GeSc<sub>2</sub>Se<sub>2</sub>Te<sub>2</sub> (Imm2), at 2 GPa; r²SCAN; cell volume per atom: 25.6 Å3/atom
B<sub>3</sub>PAs<sub>2</sub> (Imm2), +2.4% biaxial strain parallel to (100); GFN1-xTB (tight binding); cell volume per atom: 13.2 Å3/atom
Pt<sub>4</sub>Co<sub>2</sub>Ge<sub>3</sub> (Amm2), +1% biaxial strain parallel to (001); MACE-MPA-0 (machine-learned potential); cell volume per atom: 14.6 Å3/atom
Cd<sub>2</sub>SO (P4/mmm), +0.5% biaxial strain parallel to (110); r²SCAN; cell volume per atom: 16.9 Å3/atom
NaLiTaNbO<sub>6</sub> (R3); PBE; cell volume per atom: 11.7 Å3/atom
CsSrF<sub>3</sub> (Pm-3m); PBEsol (remark: doubtful); cell volume per atom: 21.3 Å3/atom
Ti<sub>2</sub>N<sub>2</sub>O (Cmc2<sub>1</sub>), -2% biaxial strain parallel to (100); rSCAN; cell volume per atom: 16.0 Å3/atom
LaIr<sub>3</sub> (R-3m), +1.6% biaxial strain parallel to (0001); PET-MAD-S 1.6 (machine-learned potential); cell volume per atom: 19.0 Å3/atom
SnTiC<sub>2</sub> (R-3m), at 3 GPa; PBE; cell volume per atom: 11.9 Å3/atom
CdZn<sub>3</sub>O<sub>4</sub> (P3m1), +1.5% biaxial strain parallel to (0001); MACE-MPA-0 (machine-learned potential); cell volume per atom: 13.7 Å3/atom
RbLaIrO<sub>4</sub> (I4mm), +1% biaxial strain parallel to (100); MACE-MPA-0 (machine-learned potential); cell volume per atom: 14.8 Å3/atom
Ti<sub>4</sub>VN<sub>5</sub> (R-3m), +2.25% biaxial strain parallel to (11-20); MACE-MPA-0 (machine-learned potential); cell volume per atom: 9.6 Å3/atom
Ga<sub>6</sub>P<sub>2</sub>AsSb<sub>3</sub> (Pm); PBEsol; cell volume per atom: 24.6 Å3/atom
HfZrO4 (Pc), +1.6% biaxial strain in the (001) plane; r²SCAN; cell volume per atom: 11.4 Å3/atom
In<sub>3</sub>GaSe<sub>3</sub>S (P3m1), -2% biaxial strain parallel to (0001); rVV10; cell volume per atom: 27.9 Å3/atom
La2C3 (I-43d), -1.5% uniaxial strain along [111]; MACE-MPA-0 (machine-learned potential); cell volume per atom: 17.1 Å3/atom [experimental value: unstrained La2C3 (I-43d): volume 17.14 Å³/atom (diffraction)]
Hg<sub>4</sub>TeSe<sub>3</sub> (P-43m), +3% biaxial strain parallel to (001); PBEsol; cell volume per atom: 30.8 Å3/atom
CoFePtNi (Pmmm); PBE; cell volume per atom: 12.4 Å3/atom
ZrTi2PtSi4 (Pm); PBE; cell volume per atom: 15.6 Å3/atom
rock-salt TaC (Fm-3m); WC; cell volume per atom: 11.0 Å3/atom [experimental value: volume 11.04 Å³/atom (diffraction)]
LiAgF4 (P21/c), +4.5% uniaxial strain along [100]; r²SCAN; cell volume per atom: 13.0 Å3/atom
Mn3Co4 (R-3m), -2% biaxial strain in the (0001) plane; PET-OMat-S (machine-learned potential); cell volume per atom: 10.0 Å3/atom
cubic ZrO2 (Fm-3m); PBEsol; cell volume per atom: 10.8 Å3/atom [experimental value: volume 10.99 Å³/atom (diffraction)]
ordered Sn0.5Ge0.5Ti2O6 (C2); rigid-ion Morse (force field) (remark: doubtful); cell volume per atom: 19.3 Å3/atom